PET-OMAD-S (machine-learned potential) predicts that a neutral missing Ti atom (next to 2 C and 4 N) in Ti₂CN (Pmmn) (32-site supercell, all Δμ = 0 relative to the elemental phases) has a ΔEf of 5.9 eV.
PET-OMat-S (machine-learned potential) predicts that Co₃NiCu (Imm2) has an enthalpy of formation of 0.1 eV atom⁻¹.
PBEsol predicts that the (101̄0) facet of ScInN₂ (R3̄m) (slab thickness = 3.7 Å) has a surface energy of 1.8 J/m².
LDA predicts that a neutral missing S atom (site 1 of 4) in TaMoS₄ (P3̄m1) (36-atom host supercell) (remark: doubtful) has a DOS near EF (about ±0.4 eV) of 0.295 states/eV per atom.
optB86b-vdW gives the (001) surface of pyrite-type PtBi2 (Pa-3) (13.4 Å film) an electron work function of 4.2 eV.
rSCAN gives In₄Ga₂AsP₅ (Cm) (remark: doubtful: it includes the strain energy of another functional's geometry) a ΔH_mix relative to In₂GaP₃ (Imm2) and In₂GaAs₃ (Imm2) of -0.703 meV atom⁻¹.
PW91 gives the (101̄0) facet of Al₂InGa₃Sb₆ (P31m) (slab thickness = 13.1 Å) an ionization potential (IP) of 4.6 eV.
HSE06@PBE gives a sheet of AgP2BiSe6 (R-3) (2 layers) a calculated direct band gap of 2.427 eV. Measurements on bulk AgP2BiSe6 (R-3) find a smallest direct gap of 1.67 eV (20 K, micro-thermoreflectance).
LCBOP (force field) predicts that a neutral single vacancy (site 1 of 2) in C (carbon) (R3̄m) (36-site supercell, all Δμ = 0 relative to the elemental phases) (remark: doubtful: it includes the strain energy of another functional's geometry) has a ΔEf of 7.9 eV.
r2SCAN predicts that a Br substitutional in S (sulphur) (P3₁21) (+1.5% (0001) epitaxial strain, dopant fraction 1/24) has a total magnetization of the cell of 1 Bohr magnetons and a maximum local spin moment of 0.301 Bohr magnetons.
LDA predicts that neutral antisite Si on the Co sublattice in Co₃NiSi₈ (Pm3̄m) (24-atom host supercell) has an average nearest-neighbor outward relaxation at the defect site of 0.130 Å and a max. displacement of host atoms of 0.130 Å.
rev-vdW-DF2 predicts that the (100) facet of WPtPd (Imm2) (slab thickness = 6.9 Å) has an electron work function of 5.1 eV.
PBE gives the (110) facet of Mg₂AgZn (Fm3̄m) (slab thickness = 7.0 Å) a DOS near EF (about ±0.2 eV) of 0.407 states/eV per atom.
LDA predicts that MgSiAsP (I2₁2₁2₁) has a calculated band gap Eg of 1.3 eV.
r²SCAN+rVV10 predicts that a freestanding sheet of CdI2-type tin(IV) selenide (4-layer slab) has an electron effective mass m* of 0.32 m_0.
LDA predicts that the (010) facet of CdHgZnS₃ (Imm2) (slab thickness = 7.9 Å) has an ionization potential (IP) of 5.9 eV.
r2SCAN gives a neutral missing Co atom in cobalt triantimonide skutterudite (32-atom host supercell) an average nearest-neighbor outward relaxation at the defect site of -0.017 Å and a max. displacement of host atoms of 0.060 Å.
PBE predicts that the (010) facet of IrCu₃Al₅ (Imm2) (slab thickness = 6.5 Å) has an electron work function of 4.4 eV.
rev-vdW-DF2 gives Mg incorporated on the Mn sublattice in MnPS₃ (manganese phosphorus trisulfide) (C2/m) (1 out of 6) an a of 6.008 Å, a lattice parameter b of 10.42 Å, a unit-cell parameter c of 6.707 Å, an average bond length at the dopant site (6 nearest neighbors) of 2.606 Å and a change in cell volume per atom of 0.721 %.
HSE06@PBE gives β-InGaO₃ a calculated band gap Eg of 2.7 eV. Experiment gives it a band gap of 3.3 eV (β-Ga2O3 type, approximate).
GW (G0W0 from PBEsol) gives Cs₂LiGaF₆ (P3̄m1) a calculated band gap Eg of 10.2 eV.
PBEsol gives InGa2Al3P6 (P31m) an enthalpy of formation of -0.5 eV atom⁻¹.
PBE gives a thin film exposing the (110) face of MnRh (roughly 8 Å in thickness, outermost Mn sites occupied by Re) a calculated band gap Eg of 0.0 eV.
PBEsol gives a neutral missing Co atom in inverse Heusler Mn₂CoSi (32-site supercell, all Δμ = 0 relative to the elemental phases) (remark: doubtful: it includes the strain energy of another functional's geometry) a ΔEf of 1.3 eV.
PBEsol predicts that the (112̄0) facet of GaAlAs₂ (R3m) (slab thickness = 10.0 Å) has an electron affinity χ of 4.5 eV.
MACE-MPA-0 (machine-learned potential) predicts that Cd₂Zn₂SnGeO₈ (Pmm2) has an enthalpy of formation of -1.5 eV atom⁻¹.
PBE+D2 predicts that indium(III) antimonide-I (remark: doubtful: it includes the strain energy of another functional's geometry) has an enthalpy of formation of 0.2 eV atom⁻¹. Experimentally, it has a formation enthalpy of -30.5 kJ/mol (298.15 K).
LDA gives neutral antisite Se on the Pb sublattice in rock-salt lead(II) selenide (Fm3̄m) (32-atom supercell, Se-rich conditions) (remark: doubtful: it includes the strain energy of another functional's geometry) a ΔEf of 1.4 eV.
PBE predicts that the (010) facet of GeSiN₂O (Cc) (slab thickness = 8.6 Å) has an ionization potential (IP) of 6.6 eV.
PBEsol predicts that La substituting for Ca in CaMg2 (P63/mmc) (1 in 12) has a DOS near EF (about ±0.4 eV) of 0.703 states/eV per atom.
r2SCAN predicts that neutral interstitial As in Al₄PAs₃ (Amm2) (64-site supercell, all Δμ = 0 relative to the elemental phases) (remark: doubtful: it includes the strain energy of another functional's geometry) has a ΔEf of 3.7 eV.
PET-OMat-S (machine-learned potential) predicts that the (110) facet of Nb₂Cr₂CN (P4mm) (slab thickness = 6.4 Å) has a surface energy of 1.6 J/m².